Within r2SCAN+D3, muriate of potash is found to have a formation energy of -2.31 eV per atom. In experiments on KCl (Fm-3m), the formation enthalpy is -435.9 kJ/mol (sylvite, 298 K). Within DFT (PBEsol), NaCl-type gadolinium monoarsenide is found to have a formation energy of -1.55 eV per atom. In experiments on it, the formation enthalpy is -74.4 kcal/mol, or -1.61 eV/atom (NaCl structure). hexagonal cadmium monosulfide was studied in LAK, where its lattice constant a equals 4.224 Å and its lattice constant c equals 6.859 Å. Experiment gives it a = 4.135, c = 6.712 Å (298 K, powder X-ray diffraction). D024 Pd₃Hf was studied in hybrid DFT (HSE06), where its formation energy equals -1.00 eV per atom. When it is measured, the formation enthalpy is -354 kJ/mol, or -0.917 eV per atom. Within r2SCAN-L, KSbSe2 in P-1 is found to have a formation energy of -0.79 eV per atom. hexagonal perovskite Nb₄Ba₅O₁₅ was studied in DFT (r2SCAN), where its cohesive energy equals 6.48 eV per atom. Sn₃Hf₅ in P6₃/mcm, #193 was studied in DFT (r2SCAN), where its cohesive energy equals 5.66 eV per atom. diopside (calcium magnesium disilicate) in C2/c, #15 was studied in revPBE, where its lattice constant a equals 9.991 Å, its lattice constant b equals 9.136 Å, its lattice constant c equals 5.383 Å and its cell angle β equals 106.94 degrees. In experiments on it, a = 9.743, b = 8.923, c = 5.251 Å (on the paper's own axes). Within optB88-vdW, beta-tripotassium hexafluoroaluminate is found to have a lattice constant a of 13.297 Å and a lattice constant c of 8.597 Å. Within HSE06+D3, aragonite (calcium carbonate) is found to have a lattice constant a of 5.675 Å, a lattice constant b of 4.930 Å and a lattice constant c of 7.888 Å. Measurements on it find a = 7.158, b = 8.476, c = 4.129 Å (diffraction, on the paper's own axes). orthorhombic iron disilicide was studied in HSE06+D3, where its Debye temperature equals 811 K. Experimentally, FeSi2 (Cmce) has a Debye temperature of 613 K (calorimetric). Within optB88-vdW, titanium(III) oxybromide in Pmmn, #59 is found to have a volume of 18.1 Å³ per atom. Experimentally, it has a volume of 18.77 Å³/atom (diffraction).